First-principles data

epsilon-FeSi-type nickel monosilicide(001) surface, 8.9 Å film by PBEsol => surface energy 1.08 J/m²
ordered Ba0.5Sr0.5SiN2 in Cmc21 by PET-MAD-S 1.6 (machine-learned potential) => shear modulus (Hill average) 31.55 GPa, Young's modulus (Hill average) 85.93 GPa, highest zone-centre vibration of the computed cell 1078 cm⁻¹, energy of mixing from BaSiN2 and SrSiN2 in the Cmce structure 12.99 meV/atom, Poisson's ratio (Hill average) 0.362, longitudinal speed of sound in a polycrystal 5.500 km/s
CaCu5-type Cu5Y by r2SCAN => lattice constant a 5.008 Å, lattice constant c 4.029 Å [measured: a = 4.984, c = 4.117 Å (diffraction)]
Sc2InAlN4 in P2/m, Sr substituting for Sc (site 1 of 2), under -0.5% of biaxial strain in the (001) plane (on the ordered crystal's own axes), 1 in 8 by PBE (remark: doubtful: it includes the strain energy of another functional's geometry) => substitution energy 6.18 eV
ordered Zr0.5Ti0.5AlSb in F222, As(Sb), 25% As by r2SCAN => density of states within about 0.4 eV of the Fermi level 0.420 states/eV per atom
NaPt3B in P6/mmm, neutral B interstitial, 30-atom cell by LDA => density of states within about 0.4 eV of the Fermi level 0.252 states/eV per atom
WTaS2Se2 in P3m1 by LAK => density of states within about 0.4 eV of the Fermi level 0.330 states/eV per atom
In2NAs in Pmn21, (100) surface, 5.8 Å film by r2SCAN => mean distance to the nearest neighbour 2.234 Å, distance between the film's outermost nuclei 4.838 Å, shortest distance between two atoms 2.071 Å